Crystal; Space group; Case; measured; Theory; Calculated E_g (direct) [eV]
NaAsCO; R3m; -; -; PBEsol; 3.008
cubic potassium fluoride KF; Fm-3m; under an applied pressure of 5 GPa; KF (rocksalt, Fm-3m) at ambient pressure: band gap = 10.7 eV; GW (G0W0@PBE); 10.49
ZnO; F-43m; -; band gap = 3.27 eV (zinc blende); GLLB-SC; 2.184
MgAl2O4 spinel; Fd-3m; at 1.5 GPa; -; HSE06@PBE; 7.158
tetragonal ordered Cd0.5Zn0.5Se; P-4m2; under an applied pressure of 6 GPa; Cd0.5Zn0.5Se (alloy, F-43m) at ambient pressure: band gap = 2.1 eV (experimental value quoted from Adachi's 2009 compilation); PBEsol; 0.952
rorisite (CaClF); -; -; -; r²SCAN0; 8.373
rhombohedral sodium yttrium sulfide NaYS2; R-3m; -; -; HSE06@PBE; 4.238
Al2PSb; P-4m2; -; -; GW (G0W0@LDA); 1.026
zinc blende AlP; F-43m; +1% equibiaxial strain in (001); unstrained AlP (F-43m): smallest direct gap = 3.62 eV; GW (G0W0@PBE); 4.012
Al4P3As; R3m; -; -; PBEsol; 2.119
cadmium telluride CdTe; -; under an applied pressure of 4.5 GPa; CdTe (zinc blende, F-43m) at ambient pressure: band gap = 1.47 eV (298 K); HSE03; 1.571
antifluorite Rb2S; Fm-3m; +1.6% biaxial strain in the (001) plane; -; GW (G0W0@PBE); 3.963
tetragonal ordered CdS0.5Se0.5; P-4m2; ε = +2% along [001], all other strain components zero; -; rev-vdW-DF2; 0.514
rhombohedral potassium nitride KN3; R-3m; -; -; r²SCAN+D3(BJ); 4.979
tetragonal B2GaP3; I-4m2; -; -; HSE06@PBE; 1.255
rhombohedral ordered Sc0.5In0.5N; R3m; ε_[11-20] = +0.75%, uniaxial; -; PBE; 1.243
cristobalite-type BPO4; I-4; at 1.5 GPa; -; PBEsol; 7.652
zinc selenide ZnSe; -; ε_[001] = -0.8%, uniaxial; unstrained ZnSe (sphalerite, F-43m): band gap = 2.58 eV (at Γ); HSE06; 2.503
GeSi3; P3m1; -; -; HSE06@PBE; 1.317
cubic KO3Ta; -; under an applied pressure of 20 GPa; KO3Ta (Pm-3m) at ambient pressure: smallest direct gap = 4.15 eV (295 K, spectroscopic ellipsometry); HSE06@PBE; 4.676